First-principles data

HfSiC₂ (P6₃mc, hexagonal), +1.5% biaxial strain in the (10-10) plane by PBE+SOC → energy relative to the unstrained cell 5.742 meV/atom, mean in-plane stress, positive in tension 4.550 GPa
NbAlN₂ (P6̄, hexagonal) by SevenNet-l3i5 (machine-learned potential) → shear modulus (Hill average) 83.43 GPa, Young's modulus (Hill average) 222.2 GPa, elastic constant C11 322.9 GPa, elastic constant C12 179.6 GPa, elastic constant C13 130.3 GPa, elastic constant C33 460.6 GPa
alpha-NaOH (Cmcm), -1.5% uniaxial strain along [100], other dimensions held by LAK (remark: doubtful: the cells may differ in a second way, such as a distortion that only some of them made, so their differences needn't come from the stated change) → electron effective mass 0.50 electron masses
Li3LaPBi (P3m1) by SevenNet-0 (machine-learned potential) → elastic constant C44 20.74 GPa, Poisson's ratio (Hill average) 0.305, longitudinal speed of sound in a polycrystal 3.821 km/s, transverse speed of sound in a polycrystal 2.022 km/s, elastic Debye temperature 242.9 K
ordered Ge₀.₅Si₀.₅O₂ (C2, monoclinic) by r2SCAN (remark: doubtful) → hole mass (harmonic mean over directions) 3.211 m_e
octalithium plumbate (R3̄, rhombohedral), -1.6% uniaxial strain along [0001] by PBEsol → volume 9.1 Å³ per atom; vs measured: unstrained Li8PbO6 (R-3): volume = 9.24 Å³/atom (diffraction)
YSc2N3 (P21/m) by PBEsol → volume 12.2 Å³ per atom
Co₆PdNi (Pm, monoclinic), -4.5% biaxial strain in the (001) plane by PBEsol → volume 10.3 Å³ per atom
ordered MoS₀.₂₅Se₀.₇₅Te (P3m1, trigonal), +1.6% biaxial strain in the (0001) plane by PBE+D3(BJ) → volume 21.9 Å³ per atom
rock-salt thallium iodide by PET-OMat-S (machine-learned potential) → volume 45.1 Å³ per atom; vs measured: TlI (Pm-3m): volume = 36.99 Å³/atom (diffraction)
MnVO₂F₄ (P3₁, trigonal) by PBE+U → formation energy -2.61 eV per atom
chromium vanadate (Cmmm, orthorhombic) by LDA → density of states within about 0.2 eV of the Fermi level 0.436 states/eV per atom, spin polarisation near the Fermi level 62.12 %, largest spin moment on one atom 2.120 μB; vs measured: CrVO4 (Cmcm): ordered moment = 2.1 μB (powder, for Cr, 4.2 K, low-resolution neutron diffraction)
TaMoN2 (P-3m1) by MACE-MPA-0 (machine-learned potential) → volume 10.5 Å³ per atom
Mn₂CoCuSb₂ (P4̄m2, tetragonal) by MACE-MPA-0 (machine-learned potential) → volume 17.7 Å³ per atom
hexagonal rubidium antimonide (P6₃/mmc, hexagonal) by r2SCAN → calculated smallest direct gap 0.573 eV; vs measured: Rb3Sb (cubic, Li3Bi type, Fm-3m): band gap = 1.0 eV (p-type)
ordered Sn₀.₅Ge₀.₅Se (P4/mmm, tetragonal) by PBEsol → density 6.034 g/cm³, mean distance to the nearest neighbour 2.885 Å, lattice constant a 4.082 Å, lattice constant c 5.770 Å, mean distance from the Se site to its 6 nearest neighbours 2.886 Å